Simulation summary

Calculations on SrCaIn2Al2Te5Se3 [P1] with r²SCAN yield a calculated energy band gap of 1.25 eV.
Calculations on a (10-10)-oriented V₂HfB₆ surface [P6/mmm, No. 191] (slab thickness = 4.6 Å) with PBEsol+DMFT yield a calculated energy band gap of 0.00 eV.
Calculations on GaAl₂Ir₂La₂ [C2/m, No. 12] with HISS+SOC yield a calculated energy band gap of 0.00 eV.
Calculations on BiIn₃Ba [I4mm, No. 107] with OFR2 yield a calculated energy band gap of 0.00 eV.
Calculations on a (11-20)-oriented YLaS₂ surface [R-3m, No. 166] (slab thickness = 3.9 Å) with BLYP yield a calculated energy band gap of 0.00 eV.
As measured, bulk ZrRb2Cl4Br2 (alloy, Fm-3m) has an optical gap of 3.78 eV (optical band gap). With HSE, we obtain for a (010)-oriented ZrRb₂Cl₄Br₂ surface [C2/m, No. 12] (slab thickness = 10.9 Å) a calculated energy band gap of 4.53 eV.
With HSE, we obtain for Zn₃PtBa [Cmc2₁, No. 36] a calculated energy band gap of 0.00 eV.
When Zr2N2S (P63/mmc) is measured, the optical gap is 2.9 eV (film, nanostructure, 99 nm, ellipsometry). Calculations on a (11-20)-oriented α-Zr₂N₂S surface (slab thickness = 5.4 Å) with WC yield a calculated energy band gap of 0.79 eV.